According to DFT-LDA, InS (R3m, rhombohedral) has a lowest ω_opt(Γ) (< 0 if imaginary) of 46.98 cm-1.
At the DFT (PBE) level, TaMoCo6 (P-6m2, hexagonal) (-2.25% biaxial strain in the (0001) plane) shows a N(E) within ~0.2 eV of EF of 0.950 states/eV per atom.
At the DFT-LDA level, InCl (Cmcm, orthorhombic) shows a B0 of 28 GPa.
At the r2SCAN meta-GGA level, NaCl-type InSb shows a unit-cell edge length a of 6.088 Å, a D_calc of 6.964 g/cm³, an average nearest-neighbor distance of 3.044 Å, a shortest In nearest-neighbour distance of 3.044 Å and a longest center-to-vertex distance in the In coordination polyhedron of 3.044 Å. In the lab, InSb (F-43m) shows a density of 5.775 g/cm³ (298 K).
According to SevenNet-l3i5 (machine-learned potential), CuInSe2 (Pmn2_1, orthorhombic) (+2% biaxial strain in the (010) plane) has an atomic volume of 26.2 A^3/atom. In the lab, unstrained CuInSe2 (I-42d) shows a volume of 24.26 Å³/atom (diffraction).
At the vdW-DF-cx level, VC2 (P6/mmm, hexagonal) (on the lattice of VB2) (remark: doubtful) shows a ⟨vF⟩ of 5.388 10⁵ m/s.
According to DFT-LDA, BiBr (C2/m, monoclinic) (remark: without LO-TO splitting) has a highest optical phonon frequency at Γ of 154 cm-1.
According to r2SCAN meta-GGA, delta-Sb2Te has a computed energy gap of 0.00 eV.
According to DFT (PBEsol), GaAl3O6 (R3) (+1% uniaxial strain along [11-20]) has an atomic volume of 8.9 A^3/atom.
At the TPSS level, M'-YTaO4 (P2/c, monoclinic) (-0.5% biaxial strain in the (100) plane) shows a direction-averaged hole mass mh (harmonic mean) of 1.832 m_e.
According to rev-vdW-DF2, PbZrO3 (P4mm, tetragonal) has an atomic volume of 14.7 A^3/atom. Measurements on PbZrO3 (Pbam) find a volume of 14.27 Å³/atom (100 K, diffraction).
According to r2SCAN meta-GGA, YScN2 (P4/mmm, tetragonal) (remark: doubtful) has an average electron effective mass of 0.23 m_e.
At the revPBE level, Li3Cl2F (I4/mmm) (remark: doubtful) shows a direction-averaged hole mass mh (harmonic mean) of 1.089 m_e.
At the PBE+U level, Tl2VO2F (C2/m, monoclinic) shows a total magnetic moment per atom of 0.00 μB/atom.
At the DFT (PBEsol) level, ordered GeS0.5Se0.5 (R-3m, rhombohedral) (remark: doubtful: it includes the strain energy of another functional's geometry) shows a formation energy per atom of -0.24 eV per atom.
According to PET-MAD-S 1.6 (machine-learned potential), a 2D sheet of ordered BiSbSe0.5Te2.5 (+0.75% uniaxial strain along a shortest lattice vector) has a strain energy per atom of 0.261 meV per atom and a uniaxial stress (tension positive) of 0.353 N/m.
According to DFT (PBE), KYSTe (R3m, rhombohedral) has a lowest ω_opt(Γ) (< 0 if imaginary) of 90.94 cm-1.
According to DFT (PBEsol), HfSn2SiO8 (Pmmm) (-2% biaxial strain in the (001) plane) has a computed energy gap of 1.87 eV.
At the DFT (PBE) level, ordered CdS0.5Se0.5 (P3m1, trigonal) shows a lowest ω_opt(Γ) (< 0 if imaginary) of 35.69 cm-1.
According to DFT (PBE), TiIr3Al8 (Cmmm, orthorhombic) has a N(E) within ~0.4 eV of EF of 0.374 states/eV per atom.
According to DFT-LDA, Sn4S7Se (R3m) (+2.4% uniaxial strain along [11-20], other dimensions held) has a computed Eg (direct) of 0.714 eV.
According to r2SCAN meta-GGA, Au3In (Fm-3m) has a N(E) within ~0.2 eV of EF of 0.272 states/eV per atom and a ⟨vF⟩ of 14.10 10⁵ m/s.
According to MACE-MPA-0 (machine-learned potential), LiAg3O2 (Pn-3m, cubic) has an atomic volume of 15.0 A^3/atom. As measured, LiAg3O2 (Ibam) has a volume of 14.10 Å³/atom (diffraction).
At the DFT-LDA level, alpha-Mg3Sb2 (-0.8% uniaxial strain along [0001]) shows an atomic volume of 24.8 A^3/atom. Experiment gives unstrained Mg3Sb2 (P-3m1) a volume of 26.18 Å³/atom (diffraction).